Computed values

## BaTiO3 (Amm2), at 5 GPa
LDA results
calculated smallest direct gap: 2.064 eV
lab value: BaTiO3 (tetragonal, P4mm) at ambient pressure: smallest direct gap = 3.05 eV (single crystal, 298 K, from k^2 extrapolation, optical absorption edge)

## ordered HfSn0.5Si0.5O4 (I-4m2), (110) in-plane biaxial strain of -4.5%, no out-of-plane cell relaxation
PBEsol results
remark: doubtful
hole mass (harmonic mean over directions): 1.505 m_e

## ordered GaTe0.25Se0.75 (P3m1), (0001) plane strained biaxially by +1%
PBE+D3(BJ) results
lattice constant a: 3.899 Å
lattice constant c: 15.93 Å
density: 5.096 g/cm³
mean distance to the nearest neighbour: 2.498 Å
shortest distance from Te to its first shell of neighbours: 2.630 Å
longest distance from Te to its first shell of neighbours: 2.630 Å

## fcc Cu
PBEsol results
density of states within about 0.2 eV of the Fermi level: 0.299 states/eV per atom
mean Fermi velocity: 10.86 10⁵ m/s
shear modulus (Hill average): 60.02 GPa
Young's modulus (Hill average): 160.9 GPa
elastic constant C11: 208.9 GPa
elastic constant C12: 147.4 GPa
lab value: shear modulus = 48 GPa (bulk), Young's modulus = 125 GPa (annealed), C11 = 169 GPa, C12 = 121.4 GPa (fcc)